| Formula | Space group | System | Theory | Remark | Result | observed |
|---|---|---|---|---|---|---|
| Zr2TiO6 | Pbcn | - | r²SCAN | - | computed band gap 3.8 eV | - |
| NbSiSb (001) surface | P4/nmm | - | GGA-PBEsol | - | surface energy 1.1 J/m2 | - |
| Hf$_{9}$S$_{17}$ | P3m1 | - | r²SCAN | the magnetic order is undecided | net moment 0.0 μB/atom | - |
| 1T-zirconium ditelluride | - | - | r2SCAN+rVV10 | - | exfoliation energy 21.28 meV/Å² | - |
| In8W(PF6)7F6 | P-1 | (11-1) surface | r²SCAN | - | surface energy 0.1 J/m2 | - |
| GdAuIn | P-62m | (20-21) surface | r²SCAN | - | surface energy 1.1 J/m2 | - |
| Zn$_{4}$CoSn$_{3}$P$_{16}$O$_{48}$ | P1 | - | r²SCAN | the magnetic order is undecided | largest atomic moment 2.62 μB; magnetisation 0.04 T; lead of parallel spins over the best other order 0.0 meV per magnetic atom | - |
| γ-aluminum hydride | - | - | HSE | - | volume 10 Å³/atom | volume = 9.52 Å³/atom (293 K, diffraction) |
| YZr$_{5}$N$_{4}$ | C2/m | - | the RPA on formation and cohesion (on r2SCAN's orbitals) | - | cohesive energy by the RPA 6.77 eV per atom | - |
| Hf$_{3}$TaN$_{2}$ | P2$_{1}$/m | neutral V$_{N}$ defect | r²SCAN | - | change of the net moment by a vacancy 0.00 μB | - |
| ordered Mg$_{0.5}$Cd$_{0.25}$Zn$_{0.25}$S | Pmn2$_{1}$ | - | r²SCAN | - | energy of formation -1.3 eV/atom | - |
| CuAu-I ordered InGaAs2 | P-4m2 | Cr on Ga's site | the study of a defect (r2SCAN+rVV10, against HSE06's band edges) | - | defect's formation energy in mid-gap, under the growth that favours it 1.17 eV | - |
| ZnGa | Cmcm | - | r²SCAN | - | energy of formation 0.1 eV/atom | - |
| EuIr4In2Ge4 | I-42m | - | r²SCAN | - | elongation of the equilibrium shape 1.06; flatness of the equilibrium shape 1; share of the equilibrium shape on its main form of face 34 %; mean surface energy of the equilibrium shape 1.405 J/m²; formation energy of a 5 nm particle -0.353 eV per atom; sphericity of the equilibrium shape 0.97 | - |
| Fe$_{64}$CoSi$_{63}$ | Pm$\bar{3}$m | - | r²SCAN | the magnetic order is undecided | net moment 0.0 μB/atom | - |
| CrVO3 | R3c | - | r2SCAN+U | the magnetic order is undecided | net moment 0.0 μB/atom | - |